Calculated properties

K2MgSnTe4 [I-42m]
functional: PBEsol
E_f: -0.73 eV/atom

intermetallic Sc4IrCu2In [R-3m, rhombohedral]
functional: PBEsol
E_f: -0.53 eV/atom

Hf3Ti2S5Se5 [Cm, monoclinic], 2D sheet, layer number N = 1
functional: BEEF-vdW
remark: doubtful: it includes the strain energy of another functional's geometry
E_f: -1.31 eV/atom

Zr4MoGe3 (zirconium molybdenum germanide) [I4/mcm, tetragonal]
functional: PET-OMat-S (machine-learned potential)
E_f: -0.70 eV/atom

chalcopyrite zinc tin diarsenide
functional: PET-MAD-S 1.6 (machine-learned potential)
E_f: -0.26 eV/atom
measured: formation enthalpy -58.6 kJ/mol

Pd2Ge (palladium germanide) [I4/mmm, tetragonal]
functional: PBEsol
E_f: -0.47 eV/atom

HfZrTiTe3Se3 [Cm, monoclinic]
functional: r2SCAN+D3(BJ)
E_f: -1.21 eV/atom

Sc2Pd2Pb [P4/mbm]
functional: r2SCAN
E_f: -0.83 eV/atom

SrMgPd2Ga [I-4m2]
functional: HSE06
remark: doubtful: it includes the strain energy of another functional's geometry
E_f: -0.73 eV/atom

Zr2CoGa [P21/m]
functional: PBEsol
E_f: -0.49 eV/atom

Hf2AlGe4 [P-4m2]
functional: r2SCAN-L
remark: doubtful: it includes the strain energy of another functional's geometry
E_f: -0.31 eV/atom

Mg2In4AlZnSn4 [I222]
functional: vdW-DF3-opt1
remark: doubtful: it includes the strain energy of another functional's geometry
E_f: -0.01 eV/atom

Pd3Au3Ag3In5Sn [R3, rhombohedral]
functional: r2SCAN+SOC
remark: doubtful: it includes the strain energy of another functional's geometry
E_f: -0.23 eV/atom

La3IrO7 (lanthanum iridium oxide) [Cmcm, orthorhombic]
functional: r2SCAN
E_f: -2.86 eV/atom

Y6Bi3TeSe2 [C2/m, monoclinic]
functional: HSE06
remark: doubtful: it includes the strain energy of another functional's geometry
E_f: -1.47 eV/atom

B3NPAs [Cm]
functional: PET-MAD-S 1.6 (machine-learned potential)
E_f: -0.16 eV/atom

Ba2Pd6CuP (barium palladium copper phosphide) [R-3m, rhombohedral]
functional: r2SCAN
E_f: -0.55 eV/atom

intermetallic SrYPb6 [Fm-3m, cubic]
functional: OFR2
E_f: -0.38 eV/atom

HfZr2TiS4O4 [C2, monoclinic]
functional: SCAN
remark: doubtful: it includes the strain energy of another functional's geometry
E_f: -2.45 eV/atom

α-anhydrous magnesium chloride [R-3m, rhombohedral]
functional: rSCAN
remark: doubtful: it includes the strain energy of another functional's geometry
E_f: -2.17 eV/atom
measured: formation enthalpy -641.7 kJ/mol (298 K, reviewed thermochemical data)

Nb8Zn2C4AsP [Imm2, orthorhombic]
functional: MACE-MPA-0 (machine-learned potential)
E_f: -0.54 eV/atom

NbPdSi (niobium palladium silicide) [Pnma, orthorhombic]
functional: r2SCAN
E_f: -0.72 eV/atom

1T-tantalum disulphide [P-3m1, trigonal], 2D sheet, layer number N = 1
functional: r2SCAN+D3(BJ)
E_f: -1.15 eV/atom

Zn6Se5Te [P31m]
functional: HSE06
E_f: -0.81 eV/atom

YNi4As2 (yttrium nickel arsenide) [P42/mnm, tetragonal]
functional: MACE-MPA-0 (machine-learned potential)
E_f: -0.63 eV/atom

SrNiH6 [R-3m]
functional: MACE-MPA-0+D3(BJ) (machine-learned potential)
E_f: -0.34 eV/atom

LaY3Si4 (lanthanum yttrium silicide) [Cm, monoclinic]
functional: optB88-vdW
remark: doubtful: it includes the strain energy of another functional's geometry
E_f: -0.78 eV/atom

intermetallic Au2Al [Pnma, orthorhombic]
functional: MACE-MPA-0 (machine-learned potential)
E_f: -0.32 eV/atom
measured: Au2Al (phase not stated): formation enthalpy -25 kcal/mol (298 K)

intermetallic VCu2 [P6/mmm, hexagonal]
functional: r2SCAN+rVV10
remark: doubtful: it includes the strain energy of another functional's geometry
E_f: 0.08 eV/atom

Pd6Cu2Ge (palladium copper germanide) [P-62m, hexagonal]
functional: vdW-DF3-opt2
remark: doubtful: it includes the strain energy of another functional's geometry
E_f: -0.20 eV/atom

SrNiSi2 (strontium nickel silicide) [R3m, rhombohedral]
functional: optB86b-vdW
remark: doubtful: it includes the strain energy of another functional's geometry
E_f: -0.50 eV/atom

intermetallic PtCd4 [I4/m, tetragonal]
functional: RPA@r2SCAN
E_f: -0.21 eV/atom